## MnP-type nickel monosilicide (100) surface (Pnma, #62), slab thickness = 12.7 Å
PW91 results
density of states at the Fermi level: 0.424 states/eV per atom

## SbGaSe2Te (R3m), sheet, 3 layers
r2SCAN results
density of states at the Fermi level: 0.121 states/eV per atom

## CdSiS3 (P3m1, #156), atomically thin sheet, 2 layers thick
PBEsol results
density of states at the Fermi level: 0.312 states/eV per atom

## HfSeTe (P3m1, #156), atomically thin sheet, 3 layers thick
rev-vdW-DF2 results
density of states at the Fermi level: 0.240 states/eV per atom

## CaF2-type nickel disilicide (111) surface, slab thickness = 12.4 Å
r2SCAN results
density of states at the Fermi level: 0.295 states/eV per atom

## WGeSi (110) surface (I4mm, #107), slab thickness = 7.0 Å
r2SCAN+D3(BJ)-ATM results
density of states at the Fermi level: 0.616 states/eV per atom

## titanium disilicide (010) surface (Immm, #71), slab thickness = 8.5 Å
RPBE results
density of states at the Fermi level: 0.344 states/eV per atom

## cobalt (111) surface (Fm-3m, #225), slab thickness = 10.0 Å
WC results
density of states at the Fermi level: 1.385 states/eV per atom
near-EF spin polarization: -77.49 %
maximum local spin moment: 1.773 μB

## iron(II) oxide (P4_2/mmc, #131)
PBE results
remark: not the ground state
density of states at the Fermi level: 0.840 states/eV per atom
near-EF spin polarization: -72.92 %
maximum local spin moment: 1.850 μB
lab value: FeO (Fm-3m): ordered moment = 4.03 μB (for Fe, for the composition Fe₀.₉₉O, at 8 K, by neutron diffraction, on a powder)

## L12 FeNi3 (Pm-3m), (111) surface, 4.0 Å film
r2SCAN results
remark: doubtful
density of states at the Fermi level: 0.911 states/eV per atom

## TaMoSe4 (Cm, #8), atomically thin sheet, 1 layer thick
MS2 results
density of states at the Fermi level: 0.518 states/eV per atom

## SnPtSe4 (C2/m, #12)
PBE+rVV10L results
density of states at the Fermi level: 0.125 states/eV per atom